## (110)-oriented orthorhombic HfTa3Si2 surface (Fmm2), d_slab = 6.6 Å
DFT-HSE06 results
calculated bandgap energy: 0.00 eV

## (110)-oriented tetragonal RhAg3Zn4 surface (P4/mmm), d_slab = 4.3 Å
HISS results
calculated bandgap energy: 0.00 eV

## (001)-oriented orthorhombic yttrium sesquitelluride surface (Fddd), d_slab = 6.4 Å
DFT (LDA) results
calculated bandgap energy: 1.02 eV

## (010)-oriented monoclinic InGaS2Se surface (Cm), d_slab = 3.8 Å
DFT-HSE06 results
calculated bandgap energy: 3.19 eV

## NiCuAl2 (Fm-3m), (110) surface, 10.3 Å film
HISS results
calculated bandgap energy: 0.00 eV

## monoclinic Be2Zn2Te3S (Cm)
DFT-HSE06 results
calculated bandgap energy: 1.97 eV

## (100)-oriented orthorhombic La3SnSb2 surface (Immm), d_slab = 9.0 Å
DFT (LDA) results
calculated bandgap energy: 0.00 eV

## orthorhombic Sc2SbS (Pnma)
EV93 results
calculated bandgap energy: 0.00 eV

## (110)-oriented cubic MgRhSb surface (F-43m), d_slab = 13.1 Å
DFT-HSE06 results
calculated bandgap energy: 0.00 eV

## (100)-oriented tetragonal Ba2LaRh surface (P4/nmm), d_slab = 12.3 Å
HISS+SOC results
calculated bandgap energy: 0.00 eV

## YAlO3 (Imma)
DFT-r2SCAN results
calculated bandgap energy: 4.95 eV

## MoRu2Al, (110)-oriented film, thickness: approx. 8 Å
DFT-PBEsol results
calculated bandgap energy: 0.00 eV

## Ti2Pd2Sn (R-3m), (0001) surface, 14.2 Å film
DFT-HSE06 results
calculated bandgap energy: 0.00 eV

## hexagonal ZrPtGe (P6_3mc)
DFT (LDA) results
calculated bandgap energy: 0.00 eV

## (11-20)-oriented hexagonal ScInS2 surface (P6_3/mmc), d_slab = 7.3 Å
AM05 results
calculated bandgap energy: 1.46 eV

## (110)-oriented tetragonal Au2GaSb surface (I-42d), d_slab = 8.0 Å
DFT-PBEsol results
calculated bandgap energy: 0.00 eV

## (100)-oriented orthorhombic Ag2CuSn surface (Pmmn), d_slab = 9.2 Å
DFT-PBEsol results
calculated bandgap energy: 0.00 eV

## (010)-oriented orthorhombic Ti2TaAl3 surface (Cmmm), d_slab = 11.9 Å
DFT-PBEsol results
calculated bandgap energy: 0.00 eV

## (001)-oriented tetragonal SrPd4Bi2 surface (P4_2/mnm), d_slab = 10.9 Å
optB88-vdW results
calculated bandgap energy: 0.00 eV

## Au5Cu, (100)-oriented film, ca. 10 Å thick, outermost gold exchanged for palladium
BEEF-vdW results
calculated bandgap energy: 0.00 eV

## trigonal RbKZn2P2 (P-3m1)
DFT-r2SCAN results
calculated bandgap energy: 1.21 eV

## LaIrAl3, (100)-oriented film, ca. 9 Å thick, outermost aluminum exchanged for indium
DFT-HSE06 results
calculated bandgap energy: 0.00 eV

## (10-10)-oriented hexagonal TaCrGe surface (P-62m), d_slab = 5.8 Å
DFT-PBEsol results
calculated bandgap energy: 0.00 eV

## monoclinic VIr2Se6 (C2/m)
DFT-PBEsol results
calculated bandgap energy: 0.00 eV

## Au6Ag2Ge (Cmmm)
TM results
calculated bandgap energy: 0.00 eV

## BaCaAs2 (P-6m2), (11-20) surface, 7.1 Å film
DFT (LDA) results
remark: doubtful: the cells may differ in a second way, such as a distortion that only some of them made, so their differences needn't come from the stated change
calculated bandgap energy: 0.00 eV

## BaWO4 (P21/m)
SOGGA results
calculated bandgap energy: 2.44 eV

## CdSnO3 (R3c), (11-20) surface, 8.3 Å film
DFT-PBEsol results
calculated bandgap energy: 0.77 eV
measured: bulk CdSnO3 (Pnma): band gap = 3.0 eV (powder)

## NaHClBr (Cm)
DFT-r2SCAN results
calculated bandgap energy: 5.26 eV

## (11-20)-oriented hexagonal NiSn surface (P6_3/mmc), d_slab = 13.7 Å
DFT-HSE06 results
calculated bandgap energy: 0.00 eV

## Ti2Sn, (10-10) film, about 8 Å thick, with Pb for the outermost Sn
LDA (VWN) results
calculated bandgap energy: 0.00 eV

## monoclinic CrClBr2 (C2/m), freestanding sheet, 2L
r2SCAN+rVV10 results
calculated bandgap energy: 2.10 eV